Calculated properties

| formula | space group | system | method | remark | result | experiment |
|---|---|---|---|---|---|---|
| SrCaMg4 | P63mc | - | DFT (PBE) | - | volume 30 Å³/atom | - |
| Nb2W2MoS10 | - | ultrathin sheet | DFT (PBEsol) | - | work function 5.9 eV | - |
| NiAs-type vanadium monophosphide | - | - | DFT (PBEsol) | - | lattice constant a 3.085 Å; lattice constant c 6.254 Å; density 5.279 g/cm³; mean distance to the nearest neighbour 2.370 Å; shortest distance between two atoms 2.370 Å | a = 3.18, c = 6.22 Å (powder X-ray diffraction), density = 4.993 g/cm³ (X-ray) |
| ordered W0.5Mo0.5S2 | Pmmn | - | PBE+D3(BJ) | doubtful | mean electron effective mass 0.67 m_e | - |
| VTaC2 (110) surface | P4/mmm | 4.4 Å thick | DFT (r2SCAN) | doubtful: it includes the strain energy of another functional's geometry | surface energy 1.7 J/m2 | - |
| Zn2PBr | P3m1 | - | r2SCAN+D3(BJ) | doubtful: the gap is so narrow that the bands may be inverted | hole mass (harmonic mean over directions) 0.271 m_e | - |
| In3PAs2 (010) surface | Imm2 | 6.4 Å thick | DFT (PBEsol) | - | electron affinity 4.6 eV | - |
| Si5C3Sn2 | Imm2 | - | DFT (PBEsol) | - | density 4.221 g/cm³; mean distance to the nearest neighbour 2.082 Å; lattice constant a 3.281 Å; lattice constant b 3.681 Å; lattice constant c 26.96 Å; mean distance from C to its 4 nearest neighbours 1.995 Å | - |
| L10-ordered MnGa (110) surface | - | 13.4 Å thick | DFT (PBE) | - | mean distance to the nearest neighbour 2.630 Å; distance between the film's outermost nuclei 11.94 Å; shortest distance between two atoms 2.610 Å | - |
| Janus SnSSe | - | Br on the S site (Br_{S}), 1/9 substitution | PBE+D3(BJ) | - | substitution energy -0.2 eV | - |
| Hf3ZrSe8 | P-3m1 | I substituting for Se (site 3 of 4), 1 in 24 | PBE+D3(BJ) | - | calculated gap between filled and empty levels 0.000 eV | - |
| ordered Ta0.5Nb0.5N | Pm | - | DFT (PBE) | - | volume 12 Å³/atom | - |